Cd₆S₅Te in P3m1 was studied in revPBE, where its average volume per atom equals 28.6 Å³/atom.
NiCo₂Fe₃ in P4/mmm was studied in PBE, where its average volume per atom equals 11.5 Å³/atom.
Within SevenNet-0 (machine-learned potential), Fe₂RuBiO₆ in R3 is found to have an average volume per atom of 12.1 Å³/atom.
Within PBE, rocksalt BaSe is found to have an average volume per atom of 36.9 Å³/atom. When it is measured, the volume is 35.94 Å³/atom (diffraction).
simple cubic Sn was studied in PBE, where its average volume per atom equals 29.3 Å³/atom. Experiment gives Sn (I41/amd) a volume of 27.06 Å³/atom (298 K, diffraction).
Within PBE, SnRbBr₃ in Pm3̄m is found to have an average volume per atom of 40.6 Å³/atom.
ZnScInO₄ in R3m was studied in PBEsol, where its average volume per atom equals 12.6 Å³/atom.
Within optB88-vdW, WSTe in P6̄m2 (pressure: 6 GPa) is found to have an average volume per atom of 20.4 Å³/atom.